Simulation summary

We ran PET-OMat-S (machine-learned potential) on YTi₂Mn₃ [P4/mmm] and found that its volume is 15.9 Å³ per atom.

We ran SCAN on Ti₄SbN₂S [P6̄m2] and found that its density of states within about 0.2 eV of the Fermi level is 0.475 states/eV per atom.

When CsMgAuS₂ [Cmme] is calculated with DFT (r2SCAN), the volume is 27.4 Å³ per atom.

We ran hybrid DFT (HSE06) on PtMn [Pm3̄m] (remark: not the ground state; without LO-TO splitting) and found that its highest zone-center phonon frequency is 209 cm⁻¹.

When K2YBiTe4 [P2/m] is calculated with vdW-DF-C09, the formation energy is -1.08 eV per atom.

We ran DFT (r2SCAN) on K₂PbSe₂O₈ [R3̄m] and found that its volume is 15.3 Å³ per atom.

We ran DFT (PBEsol) on WS2O [P6/mmm] and found that its bulk modulus is 103 GPa.

When AuRhCu₂ [P4/mmm] is calculated with DFT (LDA) (remark: doubtful: it relaxed to a cell whose proportions differ from the given one's by over 8%), the density of states within about 0.2 eV of the Fermi level is 0.688 states/eV per atom and the mean Fermi velocity is 3.841 10⁵ m/s.

We ran hybrid DFT (HSE06) on BaCuGe3 [I4mm] (on the lattice of BaAuGe3) (remark: without LO-TO splitting) and found that its highest zone-center phonon frequency is 201 cm⁻¹.

We ran DFT (r2SCAN) on BaSrScNbO₆ [Cm] (biaxially strained by +1% in the (001) plane) and found that its mean electronic relative permittivity is 4.632 and its long-wavelength refractive index (mean over directions) is 2.152.

We ran r2SCAN+rVV10 on ordered Sn₀.₂₅Ge₀.₇₅Se₀.₇₅Te₀.₂₅ [Pm] (biaxially strained by -1.6% in the (001) plane) and found that its longest distance from Ge to its first shell of neighbours is 2.763 Å and its strain normal to the (001) plane is 0.752 %.

We ran r2SCAN+D3(BJ) on AlPSSe₃ [P1] and found that its formation energy is -0.54 eV per atom.

We ran HISS on Si₅Se₇ [C2/m] (remark: doubtful: it relaxed to a cell whose proportions differ from the given one's by over 8%) and found that its computed band gap is 0.00 eV.

When Ru₂Co₂Ni [P2/m] is calculated with DFT (r2SCAN) (remark: doubtful), the bulk modulus is 242 GPa.

We ran DFT (r2SCAN) on anti-CdCl2-type diyttrium carbide and found that its lattice constant a is 3.618 Å, its lattice constant c is 18.39 Å, its density is 4.536 g/cm³, its mean distance to the nearest neighbour is 2.486 Å and its mean distance from Y to its 3 nearest neighbours is 2.486 Å. Measurements on it find a = 3.625, c = 17.964 Å (diffraction).

When PtZn₂Al [P4/mmm] is calculated with hybrid DFT (HSE06), the formation energy is -0.51 eV per atom.